First-principles data

| Formula | Symmetry | System | Functional | Remark | Result | observed |
|---|---|---|---|---|---|---|
| manganese nitride Mn6N | P-31m | - | r2SCAN-L | - | average DOS within approximately ±0.2 eV of the Fermi level 1.113 states/eV per atom | - |
| Na2TeF6 | P-31m | - | GGA-PBEsol | without LO-TO splitting | highest Γ-point phonon frequency 509 cm⁻¹ | - |
| gallium orthovanadate | Cmcm | - | r2SCAN+D3(BJ) | - | computed band-gap energy 3.58 eV | - |
| beryllium zinc sulfide BeZnS2 | Pmc21 | - | PET-MAD-S 1.6 (machine-learned potential) | - | wavenumber of the lowest-lying optical phonon at the Brillouin zone centre (negative if imaginary) 81.63 cm⁻¹ | - |
| ordered CaMgAu2Al0.5Ga0.5 | C222 | -4.5% biaxial strain parallel to (010) | HSE | - | total energy per atom referenced to zero strain 24.44 meV atom⁻¹; mean in-plane normal stress in the tension-positive convention -4.273 GPa | - |
| Ga4PAs2Sb | Pmm2 | - | PET-MAD-S 1.6 (machine-learned potential) | - | wavenumber of the lowest-lying optical phonon at the Brillouin zone centre (negative if imaginary) 65.93 cm⁻¹; lattice thermal conductivity (κ_xx + κ_yy + κ_zz)/3 at 300 K 22.98 W/m-K; average lattice thermal conductivity of the isotopically pure crystal at 300 K 23.48 W/m-K | - |
| Au2CuPS4 | I-4 | - | optB88-vdW | doubtful: the gap is so narrow that the bands may be inverted | hole effective mass m_h* harmonically averaged over directions 0.719 mₑ | - |
| PbO | Pnma | -3% biaxial strain in the (100) plane | HSE | - | computed minimum direct energy gap 2.619 eV | unstrained PbO (P4/nmm): smallest direct gap 2.84 eV (300 K, optical absorption) |
| ScIn2Ga2N5 | R3m | - | LDA | - | hole effective mass m_h* harmonically averaged over directions 0.382 mₑ | - |
| yttrium indium fluoride YInF6 | Fm-3m | - | GGA-PBEsol | - | computed band-gap energy 5.98 eV | - |
| Pb5SSeTe3 | R3m | - | HSE | - | volumetric mass density 6.028 g/cm3; mean NN distance 2.932 Å; a-axis lattice constant 4.324 Å; unit cell dimension c 78.10 Å; ⟨d⟩ from the Pb site to its 4 NNs 3.119 Å | - |
| WMo2Mn intermetallic | Imm2 | - | MACE-MPA-0 (machine-learned potential) | - | highest zone-center phonon frequency of the computed cell 232.4 cm⁻¹ | - |
| InSiS3 | P-31m | +1% biaxial strain in the (0001) plane | rVV10 | - | wavenumber of the lowest-lying optical phonon at the Brillouin zone centre (negative if imaginary) 45.46 cm⁻¹ | - |
| Al6PAs5 | C222 | +1.5% biaxial strain parallel to (001) | GGA-PBEsol | - | total energy per atom referenced to zero strain 3.293 meV atom⁻¹; mean in-plane normal stress in the tension-positive convention 1.571 GPa | - |
| TlBiS2 | R3m | on the lattice of TlBiSe2 | HSE | - | computed band-gap energy 1.55 eV | unstrained TlBiS2 (R-3m): band gap 0.4 eV |
| yttrium platinum palladium phosphide Y2PtPdP2 | P-6m2 | - | LDA (VWN) | - | average DOS within approximately ±0.2 eV of the Fermi level 0.394 states/eV per atom | - |
| K2NaI3 | Immm | - | GGA-PBEsol | - | effective mass of electrons 0.30 mₑ | - |
| palladium ruthenium fluoride PdRuF6 | R-3 | +1% (0001) biaxial strain, out-of-plane dimension fixed | PBEsol+DMFT | - | largest screened d-shell local moment in the paramagnetic phase 1.875 Bohr magnetons; largest instantaneous d-electron local moment 2.085 Bohr magnetons | - |
| Ba5RaAs3I3 | Cm | - | r²SCAN | - | formation energy from the elements -1.80 eV atom⁻¹ | - |
| BaMgN12 | F222 | - | HSE | doubtful: the cell and its end members may not have kept one structure | alloy formation enthalpy from the Fddd parent compounds BaN6 and MgN6 64.33 meV atom⁻¹ | - |
| GeSi4C | Imm2 | - | PET-OMat-S (machine-learned potential) | - | formation energy from the elements 0.28 eV atom⁻¹ | - |
| PbO2 | I4/m | - | HSE | - | mean atomic volume 17.4 Å^3/atom | PbO2 (P42/mnm): volume 13.88 Å³/atom (diffraction) |
| MoNi intermetallic | P4/mmm | - | r²SCAN | - | average DOS within approximately ±0.2 eV of the Fermi level 1.079 states/eV per atom; mean magnitude of the group velocity on the Fermi surface 3.930 10⁵ m/s; direction-averaged Drude plasma frequency 6.855 eV; Drude ħω_p (ab-plane component) 7.352 eV; Drude plasma energy ħω_p along the c axis 5.733 eV; orientation-averaged ρλ product 5.677 10⁻¹⁶ Ω m² | - |
| CaMgAu2Sn | I-4m2 | on the lattice of SrMgAu2Sn | TPSS | - | average DOS within approximately ±0.2 eV of the Fermi level 0.520 states/eV per atom | - |